Simulation summary

We ran r2SCAN meta-GGA on Fe5SiB2 (I4/mcm) and found that its largest site-resolved magnetic moment is 2.57 μ_B, its μ_0M is 1.66 T, its magnitude of the spin polarisation P at the Fermi energy is 38 % and its energy by which FM order is favored over the best competing order is 32 meV per magnetic atom. As measured, it has a saturation moment per atom of 1.133 μB (tetragonal Cr5B3 type, ceramic, 5 K, SQUID magnetometry).

We ran r2SCAN+U+rVV10 on CuCrO2 (cuprous chromite) (P6_3/mmc) and found that its largest site-resolved magnetic moment is 2.42 μ_B, its μ_0M is 0.00 T and its energy by which FM order is favored over the best competing order is -10 meV per magnetic atom. In the lab, CuCrO2 (R-3m) shows an ordered moment of 2.8 μB (for Cr, give or take 0.2, the largest moment of an elliptical helix, at 5 K, by neutron diffraction, on a single crystal).

When Cu2FeI4 (I-42m) is calculated with HSE06 hybrid DFT, the largest site-resolved magnetic moment is 3.59 μ_B, the μ_0M is 0.00 T and the energy by which FM order is favored over the best competing order is -2 meV per magnetic atom.

When ScFeGe (P-62m) is calculated with r2SCAN meta-GGA, the largest site-resolved magnetic moment is 2.79 μ_B, the μ_0M is 0.00 T, the magnitude of the spin polarisation P at the Fermi energy is 0.00 % and the energy by which FM order is favored over the best competing order is -8.9 meV per magnetic atom. In experiments on it, the ordered moment is 0.53 μB (hexagonal Fe2P-type, single crystal, for Fe, 4 K, single-crystal neutron diffraction).

When TaCo4Al3 (I4/mmm) is calculated with r2SCAN meta-GGA, the largest site-resolved magnetic moment is 0.77 μ_B, the μ_0M is 0.27 T, the magnitude of the spin polarisation P at the Fermi energy is 45 % and the energy by which FM order is favored over the best competing order is 19 meV per magnetic atom.

We ran r2SCAN meta-GGA on Mn23C6 (Fm-3m) (remark: the magnetic order is undecided) and found that its largest site-resolved magnetic moment is 3.55 μ_B, its μ_0M is 0.33 T and its magnitude of the spin polarisation P at the Fermi energy is 20 %.

When PrCo2In (Pmma) is calculated with DFT (PBEsol) (remark: 4f moments left out; the magnetic order is undecided), the largest site-resolved magnetic moment is 1.33 μ_B, the μ_0M is 0.34 T, the magnitude of the spin polarisation P at the Fermi energy is 65 % and the energy by which FM order is favored over the best competing order is 3 meV per magnetic atom.

When CrCl2F (Immm) is calculated with r2SCAN+rVV10, the largest site-resolved magnetic moment is 2.37 μ_B, the μ_0M is 0.00 T and the energy by which FM order is favored over the best competing order is -27 meV per magnetic atom.